Simulation summary

Task: estimate the rigid-ion Morse (force field) result for ordered Ge0.5Sn0.5O2 (space group Cmmm).
Answer: shear modulus (Hill average) 136.7 GPa, Young's modulus (Hill average) 346.2 GPa, Poisson's ratio (Hill average) 0.267, longitudinal speed of sound in a polycrystal 8.041 km/s, transverse speed of sound in a polycrystal 4.535 km/s and elastic Debye temperature 683.0 K

Task: estimate the MACE-MPA-0 (machine-learned potential) result for PdCo3 (space group P-6m2).
Answer: shear modulus (Hill average) 86.74 GPa, Young's modulus (Hill average) 225.9 GPa, elastic constant C11 322.9 GPa, elastic constant C12 147.2 GPa, elastic constant C13 104.4 GPa and elastic constant C33 354.9 GPa

Task: estimate the RPBE result for Pb2CdSe3 (space group P-3m1).
Answer: shear modulus (Hill average) 19.20 GPa, Young's modulus (Hill average) 50.33 GPa, elastic constant C11 67.14 GPa, elastic constant C12 33.94 GPa and elastic constant C13 32.41 GPa

Q: What does DFT (PBE) give for cubic AlP?
A: The shear modulus (Hill average) is 47.24 GPa, the Young's modulus (Hill average) is 119.0 GPa, the elastic constant C11 is 125.3 GPa, the elastic constant C12 is 60.88 GPa and the elastic constant C44 is 61.06 GPa.

Q: What does SevenNet-l3i5 (machine-learned potential) give for BiYO2Te (space group I4mm)?
A: The shear modulus (Hill average) is 26.31 GPa, the Young's modulus (Hill average) is 69.39 GPa, the elastic constant C11 is 138.8 GPa, the elastic constant C12 is 57.72 GPa, the elastic constant C13 is 33.28 GPa and the elastic constant C33 is 79.28 GPa.

Task: estimate the MACE-MPA-0+D3(BJ) (machine-learned potential) result for Sr3O2Se (space group P-3m1).
Answer: shear modulus (Hill average) 33.61 GPa, Young's modulus (Hill average) 85.59 GPa, elastic constant C11 101.5 GPa, elastic constant C12 40.79 GPa, elastic constant C13 46.02 GPa and elastic constant C33 97.86 GPa

Task: estimate the MACE-MPA-0 (machine-learned potential) result for Ta3Ru3Ge2Si (space group P-6).
Answer: shear modulus (Hill average) 68.90 GPa, Young's modulus (Hill average) 187.7 GPa, elastic constant C11 319.7 GPa, elastic constant C12 196.8 GPa, elastic constant C13 190.5 GPa and elastic constant C33 261.1 GPa

Q: What does DFT (PBEsol) give for α-PbO2-type SnO2?
A: The shear modulus (Hill average) is 80.87 GPa, the Young's modulus (Hill average) is 211.4 GPa, the Poisson's ratio (Hill average) is 0.307, the longitudinal speed of sound in a polycrystal is 6.454 km/s and the transverse speed of sound in a polycrystal is 3.406 km/s.
Experimentally, SnO2 (P42/mnm) has a shear modulus of 101.7 GPa, a Young's modulus of 263 GPa (298 K), a Poisson's ratio of 0.291 (polycrystal, 293 K), a longitudinal speed of sound of 7.046 km/s (single crystal, Voigt-Reuss-Hill average of ultrasonic elastic constants) and a transverse speed of sound of 3.75 km/s (polycrystal, ultrasonic).

Q: What does DFT (r2SCAN) give for SrPbO3 (space group Pm-3m)?
A: The shear modulus (Hill average) is 67.94 GPa, the Young's modulus (Hill average) is 173.2 GPa, the elastic constant C11 is 253.7 GPa, the elastic constant C12 is 65.46 GPa, the elastic constant C44 is 54.49 GPa and the Poisson's ratio (Hill average) is 0.275.

Task: estimate the PET-OMAD-S (machine-learned potential) result for ordered HgSe0.4Te0.6 (space group I-4m2).
Answer: shear modulus (Hill average) 12.20 GPa, Young's modulus (Hill average) 33.51 GPa, elastic constant C11 66.56 GPa, elastic constant C12 26.13 GPa, elastic constant C13 39.65 GPa and elastic constant C33 51.72 GPa

Q: What does PET-OMat-S (machine-learned potential) give for ordered PdGa0.5Al1.5 (space group Fmm2)?
A: The shear modulus (Hill average) is 15.98 GPa and the Young's modulus (Hill average) is 45.45 GPa.

Task: estimate the rigid-ion Morse (force field) result for ordered Mg0.75Zn0.25O (space group R-3m).
Answer: shear modulus (Hill average) 103.6 GPa, Young's modulus (Hill average) 259.2 GPa, energy relative to the P3m1 structure -128.7 meV/atom, Poisson's ratio (Hill average) 0.251, longitudinal speed of sound in a polycrystal 8.355 km/s and transverse speed of sound in a polycrystal 4.818 km/s

Q: What does GFN1-xTB (tight binding) give for Ni4GeSi3 (space group Pm) (remark: doubtful: it relaxed to a cell whose proportions differ from the given one's by over 8%)?
A: The shear modulus (Hill average) is 24.32 GPa and the Young's modulus (Hill average) is 66.97 GPa.

Q: What does GFN1-xTB (tight binding) give for zinc blende Si0.5Sn0.5?
A: The shear modulus (Hill average) is 24.07 GPa, the Young's modulus (Hill average) is 64.14 GPa, the elastic constant C11 is 85.49 GPa, the elastic constant C12 is 52.86 GPa, the elastic constant C44 is 31.24 GPa and the Poisson's ratio (Hill average) is 0.332.

Q: What does PET-OMAD-S (machine-learned potential) give for MgPbC2N4 (space group C2/m)?
A: The shear modulus (Hill average) is 22.07 GPa and the Young's modulus (Hill average) is 60.01 GPa.

Task: estimate the DFT (PBE) result for Al2NP (space group P3m1) (remark: doubtful).
Answer: shear modulus (Hill average) 57.27 GPa, Young's modulus (Hill average) 146.6 GPa, elastic constant C11 180.2 GPa, elastic constant C12 74.83 GPa, elastic constant C13 62.78 GPa and elastic constant C33 243.4 GPa